Simulation summary

| compound | space group | case | theory | remark | result | observed |
|---|---|---|---|---|---|---|
| monoclinic CuInW2O8 | P2 | - | r²SCAN | - | calculated direct gap Eg,dir 0.772 eV | - |
| Ge2SSe | Amm2 | - | rev-vdW-DF2 | - | directional harmonic mean hole mass ⟨1/mh*⟩⁻¹ 0.165 mₑ | - |
| rhombohedral GaZnInO4 | R3m | keeping the GaCdInO4 lattice | r²SCAN | - | electron band mass 0.19 mₑ | unstrained GaZnInO4 (amorphous): electron mass 0.34 m_e |
| monoclinic WGeSi2O8 | Pm | - | PET-OMAD-S (machine-learned potential) | - | cell volume per atom 9.0 Å³ per atom | - |
| Zr3WMo2N6 | P3m1 | at 20 GPa | r²SCAN | - | lattice parameter along the a axis 2.926 Å; lattice parameter c 17.05 Å; mass per unit volume 9.637 g/cm³; avg. NN distance rNN 2.190 Å; shortest Mo nearest-neighbour distance 2.155 Å; longest Mo bond length in the first coordination shell 2.193 Å | - |
| tetragonal LaSc2S4I | P4/mmm | - | PBEsol | - | electron band mass 0.76 mₑ | - |
| tetragonal Sr2NbSnO6 | P4/mmm | - | MACE-MPA-0 (machine-learned potential) | - | incompressibility 132 GPa | - |
| tetragonal Nb2MoO6 | P4_2/mnm | - | PET-OMat-S (machine-learned potential) | doubtful: it relaxed to a cell whose proportions differ from the given one's by over 8% | lowest zone-centre optic mode frequency (negative when imaginary) 68.30 cm-1 | - |
| orthorhombic LaLuAl2O6 | Imm2 | - | PBE | - | calculated direct gap Eg,dir 4.475 eV | - |
| monoclinic AgCrZrTe4 | P2/m | - | PBEsol | doubtful | N(E) within ~0.2 eV of EF 0.217 states/eV per atom; spin polarization ratio near the Fermi energy 26.21 % | - |
| monoclinic ordered TaS0.75Se1.25 | Pm | +1% biaxial strain in (001), no Poisson relaxation | optB88-vdW | doubtful | N(E) within ~0.4 eV of EF 0.624 states/eV per atom | - |
| TiSiC2 | P3m1 | +1.5% biaxial strain in the (0001) plane | MACE-MPA-0+D3(BJ) (machine-learned potential) | - | ΔE vs. the undeformed cell 4.526 meV/atom; avg. in-plane stress (+ = tension) 4.329 GPa | - |
| monoclinic ordered Ta0.75Nb0.25C | C2/m | +3% biaxial strain in (001), no Poisson relaxation | WC | - | N(E) within ~0.2 eV of EF 0.365 states/eV per atom | - |
| rhombohedral ordered Sn0.6Ge0.3Si0.1 | R3m | - | GFN1-xTB (tight binding) | - | cell volume per atom 29.5 Å³ per atom | - |
| MnP-type nickel monosilicide | Pnma | [010] axis strained uniaxially by -1% | PBEsol | - | lattice parameter along the a axis 5.160 Å; lattice parameter b 3.282 Å; lattice parameter c 5.573 Å; mass per unit volume 6.107 g/cm³; avg. NN distance rNN 2.266 Å; shortest Ni nearest-neighbour distance 2.266 Å | NiSi (Pnma): a = 5.173, b = 3.338, c = 5.605 Å (diffraction, on the paper's own axes); unstrained NiSi (Pnma): density 5.99 g/cm³ |
| hcp osmium | - | at 2 GPa | PBE | - | cell volume per atom 14.2 Å³ per atom | Os (P63/mmc) at ambient pressure: volume 13.98 Å³/atom (diffraction) |